According to PET-OMAD-S (machine-learned potential), ScHfTi<sub>4</sub> in P-6, #174 has a bulk modulus of 90 GPa.
At the SOGGA level, YFe<sub>2</sub>Ga<sub>2</sub>C in P4/mmm, #123 ((001) in-plane biaxial strain of +3%) shows a volume of 13.6 Å³/atom.
According to r2SCAN+D3(BJ)-ATM, BaCdF<sub>4</sub> in Cmc2<sub>1</sub>, #36 has a mean electronic relative permittivity of 2.375 and a long-wavelength refractive index (mean over directions) of 1.541.
At the r2SCAN meta-GGA level, Cd<sub>5</sub>PbSe<sub>6</sub> in C2/m, #12 (remark: doubtful) shows a static dielectric constant of 48.3.
According to RPA@r2SCAN, K<sub>2</sub>TeI<sub>4</sub> in I4/mmm, #139 has a formation energy of -1.14 eV/atom.
According to r2SCAN+D3(BJ), Ba<sub>3</sub>Ta<sub>2</sub>O<sub>8</sub> in R-3m, #166 has a mean electronic relative permittivity of 3.460, a long-wavelength refractive index (mean over directions) of 1.860 and a birefringence (extraordinary less ordinary index) of 0.031.
According to BEEF-vdW, Ti3Ru in P4/mmm has a formation energy of -0.36 eV/atom.
According to HSE06 hybrid DFT, NbNi2 in Immm (+1.2% biaxial strain in the (001) plane) has a density of states within about 0.2 eV of the Fermi level of 0.459 states/eV per atom and a mean Fermi velocity of 5.911 10⁵ m/s.
At the DFT (PBEsol) level, NaSrP in P4/nmm, #129 shows an elastic Debye temperature of 223.8 K.
At the DFT (PBEsol) level, LiAgIn<sub>2</sub>Te<sub>4</sub> in I-4, #82 (lattice parameters set to LiAgGa<sub>2</sub>Te<sub>4</sub> values) shows a lowest optical phonon at the zone centre (negative if imaginary) of 11.72 cm⁻¹.
At the DFT (PBEsol) level, La<sub>4</sub>Hg<sub>3</sub>Zn in P4/mmm, #123 (pressurized to 8 GPa) (remark: without LO-TO splitting) shows a highest zone-center phonon frequency of 147 cm-1.
At the revTPSS level, Zr<sub>2</sub>CuH<sub>2</sub> in I4/mmm, #139 shows a density of states within about 0.2 eV of the Fermi level of 0.704 states/eV per atom.
According to r2SCAN-L, LaRhSiN in P4/nmm, #129 has a density of states within about 0.2 eV of the Fermi level of 0.357 states/eV per atom.
At the PET-OMat-S (machine-learned potential) level, CdCN2 in R-3m (+0.75% uniaxial strain along [1-100]) shows an energy relative to the unstrained cell of 0.186 meV/atom and a uniaxial stress, positive in tension of 0.571 GPa.
According to MS-PBEl, Ti2Ni3Al in P4/mmm (on the lattice of Ti2Ru3Al) has a density of states within about 0.2 eV of the Fermi level of 0.982 states/eV per atom.
At the MACE-MPA-0 (machine-learned potential) level, ZrTa<sub>2</sub>Ga<sub>4</sub> in I4/mmm, #139 shows a lowest optical phonon at the zone centre (negative if imaginary) of 50.39 cm⁻¹.
At the r2SCAN meta-GGA level, LaLuCu<sub>2</sub>O<sub>2</sub>Se<sub>2</sub> in P4mm, #99 (-0.8% strain applied along the [100] axis) (remark: without LO-TO splitting) shows a highest zone-center phonon frequency of 498 cm-1.
According to r2SCAN-L, Ni2Ga2Sn in P-3m1 (-4.5% biaxial strain in the (0001) plane) has a volume of 14.7 Å³/atom.
At the HSE06 hybrid DFT level, BeMg<sub>2</sub>ZnTe<sub>4</sub> in P-42m, #111 (remark: doubtful) shows a mean electron effective mass of 0.20 m_e.
At the DFT (PBEsol) level, MgCu2Ga in C2/m shows a theoretical band gap of 0.00 eV.
At the revTPSS level, magnesium metasilicate in R3c, #161 (pressurized to 3 GPa) shows a volume of 8.4 Å³/atom. In the lab, MgSiO3 (Pbca) at ambient pressure shows a volume of 10.42 Å³/atom (diffraction).
According to HSE06 hybrid DFT, SeO2 in P212121 has a theoretical band gap of 4.54 eV.
At the DFT (PBEsol) level, K<sub>2</sub>PtS<sub>2</sub> in Cmc2<sub>1</sub>, #36 (pressurized to 1 GPa) shows a theoretical band gap of 1.25 eV.
According to r2SCAN meta-GGA, chalcopyrite-type CuPN<sub>2</sub> (remark: doubtful: two programs disagree under PBEsol) has a formation energy of -0.27 eV/atom.